DFT results

r2SCAN gives beta-bismuth tetratitanate an average volume per atom of 12.2 Å³/atom. In experiments on it, the volume is 12.24 Å³/atom (diffraction).
WC predicts that Rb₂AuH in R3̄m, No. 166 has an average volume per atom of 32.1 Å³/atom.
r2SCAN predicts that YHfIr₂Al in I4̄m2, No. 119 has a calculated band-gap energy of 0.00 eV.
SevenNet-0 (machine-learned potential) predicts that PtAg in P-6m2 has an average volume per atom of 16.5 Å³/atom.
r2SCAN gives Ti₃InN in Pm3̄m, No. 221 (+4.5% uniaxial strain along [001]) a lowest optical phonon frequency at Γ (imaginary shown as negative) of 163.3 cm-1.
DD-PBE0+SOC gives Ba2In2O5 in Ima2 (+2% biaxial strain in the (001) plane) a calculated band-gap energy of 2.67 eV. Measurements on Ba2In2O5 (Ima2) find an optical gap of 2.94 eV (at an unstated temperature, by diffuse reflectance spectroscopy, on a polycrystal).
DD-r2SCANH gives Nb₂O₅ (niobium pentoxide) in C2/m, No. 12 a calculated band-gap energy of 5.08 eV. Measurements on Nb2O5 (phase not stated) find a band gap of 3.4 eV (approximate).
HSE06 gives KRbMg₃GeP₄ in P2, No. 3 (-2.4% uniaxial strain along [001]) a calculated Eg^dir of 2.046 eV, a strain energy of 1.320 meV atom⁻¹ and a uniaxial stress (tension positive) of -0.726 GPa.